{"compound": "CaMg5As4", "space_group": "P-3m1", "method": "PBEsol", "remark": "without LO-TO splitting", "highest-frequency Γ mode without LO–TO splitting [cm-1]": 282}
{"compound": "NaBaSb", "space_group": "P4/nmm", "method": "PBEsol", "remark": "without LO-TO splitting", "highest-frequency Γ mode without LO–TO splitting [cm-1]": 178}
{"compound": "CsBiS2", "space_group": "R3m", "method": "MACE-MPA-0 (machine-learned potential)", "remark": "without LO-TO splitting", "highest-frequency Γ mode without LO–TO splitting [cm-1]": 232}
{"compound": "MgYSn2", "space_group": "P4/mmm", "system": "+2.25% shear, axes [001] and [110]", "method": "PET-OMat-S (machine-learned potential)", "remark": "without LO-TO splitting", "highest-frequency Γ mode without LO–TO splitting [cm-1]": 204}
{"compound": "ordered Hf0.5Ti2.5MoGa2", "space_group": "C2/m", "system": "+2.4% (001) biaxial strain, out-of-plane dimension fixed", "method": "PET-OMAD-S (machine-learned potential)", "remark": "without LO-TO splitting", "highest-frequency Γ mode without LO–TO splitting [cm-1]": 278}
{"compound": "CoIn", "space_group": "Pm-3m", "method": "r²SCAN", "remark": "without LO-TO splitting", "highest-frequency Γ mode without LO–TO splitting [cm-1]": 201}
{"compound": "CdB2GeO6", "space_group": "R-3", "method": "PET-OMat-S (machine-learned potential)", "remark": "without LO-TO splitting", "highest-frequency Γ mode without LO–TO splitting [cm-1]": 1200}
{"compound": "NaLaHgBr6", "space_group": "P312", "system": "at a pressure of 1 GPa", "method": "SevenNet-0 (machine-learned potential)", "remark": "without LO-TO splitting", "highest-frequency Γ mode without LO–TO splitting [cm-1]": 148}
{"compound": "TiPt2Ni", "space_group": "P4/mmm", "system": "on the lattice of ZrPt2Ni", "method": "optPBE-vdW", "remark": "without LO-TO splitting", "highest-frequency Γ mode without LO–TO splitting [cm-1]": 157}
{"compound": "ε-FeSi-type NiSi", "experimental value": "NiSi (Pnma): highest zone-centre phonon = 398 cm⁻¹ (film, Raman scattering at room temperature)", "method": "HSE06", "remark": "without LO-TO splitting", "highest-frequency Γ mode without LO–TO splitting [cm-1]": 384}
{"compound": "CaCdZnS3", "space_group": "Cm", "method": "PBEsol", "remark": "without LO-TO splitting", "highest-frequency Γ mode without LO–TO splitting [cm-1]": 311}
{"compound": "27R-SiC", "space_group": "R3m", "system": "+0.8% biaxial strain in the (0001) plane", "experimental value": "unstrained SiC (3C (zinc blende), F-43m): highest zone-centre phonon = 797.5 cm⁻¹ (292 K, FTIR reflectance)", "method": "PBEsol", "remark": "without LO-TO splitting", "highest-frequency Γ mode without LO–TO splitting [cm-1]": 932}
{"compound": "Cu3AsS4", "space_group": "P-43m", "system": "(001) in-plane biaxial strain of +2.4%", "method": "r²SCAN", "remark": "without LO-TO splitting", "highest-frequency Γ mode without LO–TO splitting [cm-1]": 318}
{"compound": "Al6PAs5", "space_group": "P-4m2", "method": "PET-OMat-S (machine-learned potential)", "remark": "without LO-TO splitting", "highest-frequency Γ mode without LO–TO splitting [cm-1]": 427}
{"compound": "BiTeF", "space_group": "R-3m", "method": "HSE06", "remark": "without LO-TO splitting", "highest-frequency Γ mode without LO–TO splitting [cm-1]": 375}
{"compound": "Pb3Zn2Te5", "space_group": "I-4m2", "system": "on the lattice of Hg3Zn2Te5", "method": "PET-OMat-S (machine-learned potential)", "remark": "without LO-TO splitting", "highest-frequency Γ mode without LO–TO splitting [cm-1]": 207}
{"compound": "Ba2In2O5", "space_group": "C2/m", "method": "PET-OMAD-S (machine-learned potential)", "remark": "without LO-TO splitting", "highest-frequency Γ mode without LO–TO splitting [cm-1]": 566}
{"compound": "CoSb2-type IrN2", "system": "+2.4% uniaxial deformation along [010]", "method": "HSE06", "remark": "without LO-TO splitting", "highest-frequency Γ mode without LO–TO splitting [cm-1]": 957}
{"compound": "ordered Sn0.9Si0.1", "space_group": "R3m", "system": "(0001) in-plane biaxial strain of +2%", "method": "r²SCAN", "remark": "without LO-TO splitting", "highest-frequency Γ mode without LO–TO splitting [cm-1]": 319}
{"compound": "ordered Cd0.5Hg0.5S0.5Te0.5", "space_group": "Pmm2", "system": "(001) in-plane biaxial strain of +0.8%", "method": "GAM", "remark": "without LO-TO splitting", "highest-frequency Γ mode without LO–TO splitting [cm-1]": 222}
{"compound": "K2Ca2BiAs", "space_group": "P4mm", "system": "(001) in-plane biaxial strain of +1.5%", "method": "r²SCAN", "remark": "without LO-TO splitting", "highest-frequency Γ mode without LO–TO splitting [cm-1]": 205}
{"compound": "CaSi2Al2", "space_group": "P4/nmm", "method": "PET-OMat-S (machine-learned potential)", "remark": "without LO-TO splitting", "highest-frequency Γ mode without LO–TO splitting [cm-1]": 377}
{"compound": "Hf2AlN", "space_group": "Immm", "method": "r²SCAN", "remark": "without LO-TO splitting", "highest-frequency Γ mode without LO–TO splitting [cm-1]": 688}
{"compound": "BaBi2O4", "space_group": "R-3m", "method": "rVV10", "remark": "without LO-TO splitting", "highest-frequency Γ mode without LO–TO splitting [cm-1]": 394}
{"compound": "TiMoN2", "space_group": "P312", "method": "PET-OMat-S (machine-learned potential)", "remark": "without LO-TO splitting", "highest-frequency Γ mode without LO–TO splitting [cm-1]": 572}
{"compound": "IrPt4", "space_group": "I4/m", "method": "HSE06", "remark": "without LO-TO splitting", "highest-frequency Γ mode without LO–TO splitting [cm-1]": 179}
{"compound": "infinite-layer CaCuO2", "system": "(100) in-plane biaxial strain of +2%", "experimental value": "CaCuO2 (infinite-layer, P4/mmm): highest zone-centre phonon = 573 cm⁻¹ (film, 300 K, infrared reflectivity)", "method": "SOGGA", "remark": "without LO-TO splitting", "highest-frequency Γ mode without LO–TO splitting [cm-1]": 641}
{"compound": "Y2PtCu", "space_group": "Fm-3m", "method": "PET-OMAD-S (machine-learned potential)", "remark": "without LO-TO splitting", "highest-frequency Γ mode without LO–TO splitting [cm-1]": 182}
{"compound": "ordered MgSn0.5Ge0.5N2", "space_group": "Pmn21", "system": "-1% uniaxial deformation along [100]", "method": "r²SCAN", "remark": "without LO-TO splitting", "highest-frequency Γ mode without LO–TO splitting [cm-1]": 734}
{"compound": "Ba2Te2SeS", "space_group": "P1", "system": "+2.4% biaxial strain in the (001) plane, other dimensions held", "method": "PET-OMat-S (machine-learned potential)", "remark": "without LO-TO splitting", "highest-frequency Γ mode without LO–TO splitting [cm-1]": 300}
{"compound": "Hg2AsI2", "space_group": "P-1", "system": "at a pressure of 6 GPa", "method": "r2SCAN+D3(BJ)", "remark": "without LO-TO splitting", "highest-frequency Γ mode without LO–TO splitting [cm-1]": 264}
{"compound": "Mo3Rh5", "space_group": "Amm2", "method": "PBEsol", "remark": "without LO-TO splitting", "highest-frequency Γ mode without LO–TO splitting [cm-1]": 246}